Computed values

HSE06@PBE gives the cesium oxide Cs2O (R-3m) a calculated bandgap of 1.81 eV. When it is measured, the band gap is 2.0 eV.
LDA (VWN) gives the magnesium bismuth selenide Mg4Bi2Se (P4/mmm) a calculated bandgap of 0.00 eV.
PBEsol predicts that Ga5N4Sb (I-4m2) has a calculated bandgap of 0.00 eV.
HSE06@PBE predicts that Hf2SiGeO8 (Pmmm) has a calculated bandgap of 3.49 eV.
BLYP gives GaSr2SbO6 (P4/mbm) a calculated bandgap of 0.87 eV. In the lab, GaSr2SbO6 (B-site ordered tetragonal double perovskite, I4/m) shows a band gap of 3.83 eV (powder, 300 K, diffuse reflectance).
r²SCAN gives ordered Sn0.1Si0.4Ge0.5 (I-4) ([100] axis strained by +2%, remaining dimensions unchanged) a calculated bandgap of 0.70 eV.
r²SCAN predicts that TiZr2N2O (I4/mmm) has a calculated bandgap of 0.00 eV.
GW (G₀W₀@PBEsol) predicts that ordered Mg0.25Zn0.75O (P3m1) ((0001)-plane biaxial strain: +1%) has a calculated bandgap of 2.53 eV. Measurements on Mg0.25Zn0.75O (alloy, P63mc) find a band gap of 3.83 eV (film, optical absorption).
HSE06@PBE predicts that ordered Ta0.5Nb0.5N (Imm2) has a calculated bandgap of 0.93 eV.
GW (G₀W₀@PBEsol) gives the calcium zinc oxide CaZnO2 (P3m1) ((11-20)-plane biaxial strain: -4.5%) a calculated bandgap of 3.06 eV.
optB88-vdW predicts that the molybdenum cobalt nickel silicide Mo2CoNiSi2 (R-3m) ((0001)-plane biaxial strain: -1%) has a calculated bandgap of 0.00 eV.
HSE06@PBE predicts that Li3AsTe4 (I-42m) has a calculated bandgap of 1.10 eV.